According to r²SCAN, cobalt (Fm-3m) has an average DOS within approximately ±0.2 eV of the Fermi level of 0.645 states/eV per atom, an average Fermi velocity of 5.397 10⁵ m/s, a spin polarisation in the vicinity of the Fermi level of -60.73 %, a Voigt–Reuss–Hill shear modulus of 105.2 GPa, an E_Hill of 270.6 GPa and a C11 of 283.0 GPa. Experimentally, it has a Young's modulus of 199.7 GPa (β (fcc), 298 K) and a C11 of 225 GPa (298 K). Experimentally, Co (P63/mmc) has a shear modulus of 78 GPa.
At the r²SCAN level, B₃InN₄ (P-6m2) shows a hole effective mass mh* harmonically averaged over directions of 0.295 m_e.